DFT results

compound  symmetry  case  experiment  functional  result
BaCo2P4  No. 139  -  -  DFT (r2SCAN)  lattice parameter a 6.580 Å; cell length c 5.528 Å; crystallographic density Dx 5.261 g cm⁻³; mean NN distance 2.317 Å; mean bond length at the Ba site for 24-fold coordination 3.487 Å
Mg3Y3PtPd2  No. 157  tin dopant on a magnesium site (SnMg), 1 out of 9  -  DFT (r2SCAN)  lattice parameter a 7.406 Å; cell length c 4.086 Å; mean dopant–neighbour distance over the 12 closest atoms 3.113 Å; volume change per atom 0.099 %
HfS3  P21/m  -  a = 5.114, b = 3.608, c = 8.974 Å (monoclinic ZrSe3-type, powder XRD, on the paper's own axes)  r2SCAN+D3(BJ)  lattice parameter a 5.098 Å; length of lattice vector b 3.594 Å; cell length c 8.971 Å
TaW3S4Se4  No. 8  antimony dopant on a selenium site (SbSe) (site 4 of 4), 1 out of 8  -  r2SCAN+D3(BJ)  lattice parameter a 26.11 Å; length of lattice vector b 3.232 Å; cell length c 5.673 Å; mean dopant–neighbour distance over the 3 closest atoms 2.847 Å; volume change per atom 1.728 %
Ti4MoNi  P4/mmm  -  -  DFT (r2SCAN)  lattice parameter a 3.114 Å; cell length c 9.473 Å; crystallographic density Dx 6.255 g cm⁻³; mean NN distance 2.659 Å; mean bond length at the Ti site for 14-fold coordination 2.899 Å
Mo2Ru4CuAl  R-3m  -  -  DFT (r2SCAN)  lattice parameter a 4.279 Å; cell length c 20.97 Å
ScZrP2  No. 166  -  -  DFT (r2SCAN)  lattice parameter a 3.739 Å; cell length c 18.41 Å
SiWO5  No. 15  iron dopant on a silicon site (FeSi), 1 out of 4  -  DFT (r2SCAN)  lattice parameter a 7.574 Å; length of lattice vector b 7.274 Å; cell length c 7.354 Å; mean dopant–neighbour distance over the 4 closest atoms 1.768 Å; volume change per atom 0.365 %
CdClI  No. 11  -  -  HSE06+D3  lattice parameter a 6.894 Å; length of lattice vector b 4.116 Å; cell length c 6.954 Å; crystallographic density Dx 4.656 g cm⁻³; mean NN distance 2.742 Å; angle β between the conventional lattice vectors a and c 96.63 deg
K2AgVCl6  No. 164  -  -  DFT (r2SCAN)  lattice parameter a 6.947 Å; cell length c 6.586 Å; crystallographic density Dx 2.713 g cm⁻³; mean NN distance 2.605 Å; minimum nearest-neighbour distance 2.396 Å
Cd3Zn2S2Se3  No. 160  -  -  hybrid DFT (HSE06)  lattice parameter a 4.133 Å; cell length c 51.13 Å; crystallographic density Dx 5.066 g cm⁻³; mean NN distance 2.488 Å; minimum nearest-neighbour distance 2.339 Å
LiTl2SbCl6  No. 12  tin dopant on an antimony site (SnSb), 1 out of 4  -  hybrid DFT (HSE06)  lattice parameter a 12.64 Å; length of lattice vector b 7.320 Å; cell length c 7.399 Å; mean dopant–neighbour distance over the 6 closest atoms 2.615 Å; volume change per atom -0.430 %
InGa3PSb3  No. 38  bismuth dopant on an antimony site (BiSb) (next to 3 Ga and 1 In), 1 out of 12  -  DFT (r2SCAN)  lattice parameter a 4.311 Å; length of lattice vector b 8.580 Å; cell length c 12.18 Å; mean dopant–neighbour distance over the 4 closest atoms 2.734 Å; volume change per atom 0.614 %
A15 V3Pd  Pm-3n  Ca substituting for V, 1 in 24  -  DFT (r2SCAN)  lattice parameter a 4.821 Å; mean dopant–neighbour distance over the 14 closest atoms 2.895 Å; volume change per atom 2.535 %
Ca2Ga2O5  No. 46  phosphorus dopant on an oxygen site (PO) (6-fold site), 1 out of 20  -  hybrid DFT (HSE06)  lattice parameter a 14.82 Å; length of lattice vector b 5.874 Å; cell length c 5.356 Å; mean dopant–neighbour distance over the 2 closest atoms 2.341 Å; volume change per atom 6.937 %
ferroelectric RbH2PO4  Fdd2  S substituting for O (next to 1 H and 1 P), 1 in 16  -  DFT (r2SCAN)  lattice parameter a 11.34 Å; length of lattice vector b 10.58 Å; cell length c 7.427 Å; volume change per atom 4.707 %
La2PtGa  No. 11  -  -  DFT (r2SCAN)  lattice parameter a 6.145 Å; length of lattice vector b 4.401 Å; cell length c 8.515 Å; crystallographic density Dx 8.388 g cm⁻³; mean NN distance 2.942 Å; angle β between the conventional lattice vectors a and c 111.1 deg
MoCr4Pt  No. 216  -  -  DFT (r2SCAN)  lattice parameter a 6.715 Å
Ga2TeSe  P3m1  -  -  r2SCAN+D3(BJ)  lattice parameter a 3.920 Å; cell length c 16.45 Å; crystallographic density Dx 5.249 g cm⁻³; mean NN distance 2.495 Å; mean layer spacing 8.225 Å
La2Zn3AlGe4  No. 115  cadmium dopant on a zinc site (CdZn) (5-fold site), dopant: Cd, 8.33%  -  DFT-PBEsol  lattice parameter a 4.517 Å; cell length c 9.753 Å; mean dopant–neighbour distance over the 5 closest atoms 2.656 Å; volume change per atom 1.276 %
AgInTe2  I-42d  S substituting for Te, 1 in 16  -  DFT (r2SCAN)  lattice parameter a 6.488 Å; cell length c 12.70 Å; mean dopant–neighbour distance over the 4 closest atoms 2.556 Å; volume change per atom -1.983 %
In3BN4  No. 215  beryllium dopant on a boron site (BeB), 1 out of 8  -  DFT (r2SCAN)  lattice parameter a 4.654 Å; mean dopant–neighbour distance over the 4 closest atoms 1.819 Å; volume change per atom 0.851 %
TiNiSi  No. 189  -  -  DFT (r2SCAN)  lattice parameter a 6.056 Å; cell length c 3.668 Å
WMo4Ge10  No. 69  -  -  DFT (r2SCAN)  lattice parameter a 4.695 Å; length of lattice vector b 8.188 Å; cell length c 23.48 Å